Q: What does DFT (LDA) give for Mg2O6SrTe [R-3] (under 10 GPa)?
A: The volume is 11.6 Å³/atom.

Q: What does DFT-HSE06 give for PtNiGeSi [Pmm2] (at 5 GPa)?
A: The volume is 13.4 Å³/atom.

Task: estimate the DFT-HSE06 result for β-niobium subnitride [P-31m].
Answer: volume 13.2 Å³/atom

Task: estimate the r2SCAN+D3(BJ) result for elemental phosphorus [P2/m] (uniaxial strain ∥ [010]: -0.5%).
Answer: volume 19.9 Å³/atom
Experimentally, unstrained P (Cmce) has a volume of 19.03 Å³/atom (293 K, diffraction).

Task: estimate the DFT-PBEsol result for F6FeLa [Fm-3m] (+1.6% isotropic strain within the (110) plane).
Answer: volume 19.5 Å³/atom

Q: What does vdW-DF-cx give for CuHfPdSn2 [I-4m2]?
A: The volume is 19.3 Å³/atom.

Q: What does WC give for AlZr3 [P-6m2]?
A: The volume is 21.3 Å³/atom.
Experiment gives AlZr3 (Pm-3m) a volume of 21.18 Å³/atom (diffraction).

Task: estimate the r2SCAN+D3(BJ)-ATM result for ordered BaS0.25Se0.75 [Pmmm].
Answer: volume 35.3 Å³/atom

Q: What does DFT-r2SCAN give for ordered CaS0.5Se0.5 [P4/mmm] (-0.75% isotropic strain within the (001) plane)?
A: The volume is 24.4 Å³/atom.

Task: estimate the DFT-r2SCAN result for ordered TiPtGe0.5Si0.5 [R3m].
Answer: volume 17.2 Å³/atom

Task: estimate the DFT (LDA) result for Ga3N4Y [Pmm2].
Answer: volume 12.6 Å³/atom

Task: estimate the DFT-HSE06 result for cristobalite-type NOP [I212121].
Answer: volume 12.7 Å³/atom